Calculated properties

PET-OMAD-S (machine-learned potential) predicts that Hf₂TiPt₉ (P-3m1) ((0001) biaxial strain, ε = -0.75%) has a strain energy of 2.519 meV/atom and an average of the two in-plane principal stresses (tension taken as positive) of -3.583 GPa.

DFT (PBEsol) gives B2 VRu (Pm-3m) an elastic constant C44 of 110.6 GPa, a Poisson's ratio (Hill) of 0.356, a longitudinal acoustic velocity (polycrystalline average) of 6.407 km/s, a speed of sound (shear waves, polycrystal) of 3.031 km/s and a Debye temperature derived from elastic moduli of 430.6 K.

As measured, GdNi2B2C (I4/mmm) has a saturation moment per atom of 1.2 μB (single crystal, in a saturating field, 1.5 K, extraction magnetometry). PBEsol+U gives GdNi₂B₂C (I4/mmm) a magnetic moment per atom of 1.19 μ_B/atom.

DFT (PBEsol) gives NaRhGa (P4/nmm) (remark: without LO-TO splitting) a maximum zone-center phonon frequency (no LO-TO splitting) of 269 cm-1.

LDA (VWN) gives FeIr₂Rh (I-4m2) a mean density of states in a window of roughly ±0.2 eV centred on EF of 1.157 states/eV per atom, a mean Fermi velocity ⟨vF⟩ of 3.442 10⁵ m/s, a spin polarization near the Fermi level of 1.47 % and a highest spin magnetic moment among all atomic sites of 2.458 μ_B.

DFT (PBEsol) predicts that TiCoGe (P-6m2) has a V/N of 13.2 Å³ per atom.

PET-OMAD-S (machine-learned potential) gives MgCdSe2 (I-42d) a GH of 12.99 GPa, a Hill-averaged Young's modulus of 35.82 GPa, an elastic constant C11 of 58.24 GPa, an elastic constant C12 of 44.17 GPa, an elastic constant C13 of 44.44 GPa and an elastic constant C33 of 60.10 GPa.

LDA (VWN) predicts that AgPtCuAl (Pmmm) has a mean density of states in a window of roughly ±0.2 eV centred on EF of 0.369 states/eV per atom and a mean Fermi velocity ⟨vF⟩ of 7.104 10⁵ m/s.

rVV10 gives P₂S₃ (P2₁/c) a lowest Γ-point phonon frequency excluding acoustic modes (imaginary reported as negative) of 19.60 cm-1.

DFT (r2SCAN) predicts that Pt2Cu (I4/mmm) has a V/N of 14.1 Å³ per atom.

DFT (r2SCAN) gives Mg2HfIn (P4/mmm) a mean density of states in a window of roughly ±0.2 eV centred on EF of 0.401 states/eV per atom, a mean Fermi velocity ⟨vF⟩ of 5.575 10⁵ m/s, an unscreened plasma energy averaged over polarisation directions of 4.331 eV, a Drude plasma frequency for light polarized in the basal plane of 4.359 eV, an intraband plasma frequency ωp (E ∥ c) of 4.275 eV and an orientationally averaged ρλ figure of merit of 17.73 10⁻¹⁶ Ω m².

DFT (PBEsol) gives NaAg₄Br₅ (I4/mmm) ((001) biaxial strain, ε = +0.8%) a V/N of 23.5 Å³ per atom.

HISS predicts that Al₂Tl₂SSe₃ (P3m1) ((0001) biaxial strain, ε = -1%) has a V/N of 22.4 Å³ per atom.

rMS-RPBEl predicts that KCa₂InBr₆ (R3) has a formation enthalpy of -1.72 eV atom⁻¹.

DFT (PBEsol) predicts that YPtZnAl2 (I4mm) has a formation enthalpy of -0.77 eV atom⁻¹.

SCAN+rVV10 predicts that Ga₃InS₆ (R3) has a formation enthalpy of -0.67 eV atom⁻¹.

DFT (PBEsol) predicts that CdAs₂ (I4₁22) (under uniaxial strain of -0.75% in the [110] direction) has a strain energy of 0.268 meV/atom and a σ (uniaxial, tension positive) of -0.465 GPa.

PET-OMat-S (machine-learned potential) gives MgRuPd₂ (P4/mmm) an elastic constant C44 of 76.42 GPa, a Poisson's ratio (Hill) of 0.349, a longitudinal acoustic velocity (polycrystalline average) of 4.731 km/s, a speed of sound (shear waves, polycrystal) of 2.278 km/s and a Debye temperature derived from elastic moduli of 307.4 K.

DFT (PBEsol) predicts that Cd7S5Te2 (R3m) has an elastic constant C44 of 12.98 GPa, a Poisson's ratio (Hill) of 0.367, a longitudinal acoustic velocity (polycrystalline average) of 3.755 km/s, a speed of sound (shear waves, polycrystal) of 1.722 km/s and a Debye temperature derived from elastic moduli of 192.1 K.

PET-MAD-S 1.6 (machine-learned potential) predicts that Au₂CuSbSe₄ (I-42m) has a formation enthalpy of -0.02 eV atom⁻¹.

PBE0@PBE predicts that Tl₂AgBiCl₆ (Fm-3m) has a theoretical lowest direct band-gap energy E_dir of 3.981 eV.

N12 gives TiSeTe (C2/m) (same cell size and shape as HfSeTe) a mean density of states in a window of roughly ±0.2 eV centred on EF of 0.421 states/eV per atom.

As measured, unstrained Ca3AuN (Pm-3m) has a volume of 22.42 Å³/atom (diffraction). PET-MAD-S 1.6 (machine-learned potential) predicts that antiperovskite Ca₃AuN (under uniaxial strain of -1.2% in the [001] direction) has a V/N of 22.0 Å³ per atom.

hybrid DFT (HSE06) gives Zn5Se4Te (I-4m2) (-2% biaxial strain in the (100) plane) a lowest Γ-point phonon frequency excluding acoustic modes (imaginary reported as negative) of 47.41 cm-1.

DFT (LDA) gives Au₂CuAl (Cmmm) a mean density of states in a window of roughly ±0.2 eV centred on EF of 0.270 states/eV per atom and a mean Fermi velocity ⟨vF⟩ of 11.13 10⁵ m/s.

In experiments on SrCuSeF (P4/nmm), the optical gap is 2.8 eV (at an unstated temperature, by optical transmission, on a film). hybrid DFT (HSE06) predicts that SrCuSeF (P4/nmm) (+2% uniaxial strain along [110], other dimensions held) has a theoretical lowest direct band-gap energy E_dir of 2.320 eV, a strain energy of 2.134 meV/atom and a σ (uniaxial, tension positive) of 1.809 GPa.

PET-MAD-S 1.6 (machine-learned potential) gives Mg₂Ge₃S₃Se₂ (R-3m) an elastic constant C44 of 49.31 GPa, a Poisson's ratio (Hill) of 0.249, a longitudinal acoustic velocity (polycrystalline average) of 5.356 km/s, a speed of sound (shear waves, polycrystal) of 3.096 km/s and a Debye temperature derived from elastic moduli of 374.7 K.

r2SCAN+SOC predicts that Nb₂W₄Mo₃ (P-3m1) has a mean density of states in a window of roughly ±0.2 eV centred on EF of 0.435 states/eV per atom.

PET-OMAD-S (machine-learned potential) gives rock-salt MgO (under uniaxial strain of -0.8% in the [110] direction) a strain energy of 0.602 meV/atom and a σ (uniaxial, tension positive) of -2.604 GPa.

DFT (PBEsol) gives Sc₂InAl₂N₅ (R3m) a CBM effective mass of 0.46 m0.

DFT (r2SCAN) gives CsRb₃O₄ (C2) a CBM effective mass of 1.11 m0.

PET-OMAD-S (machine-learned potential) gives Au₃TaSe₄ (P-43m) (remark: without LO-TO splitting) a maximum zone-center phonon frequency (no LO-TO splitting) of 240 cm-1.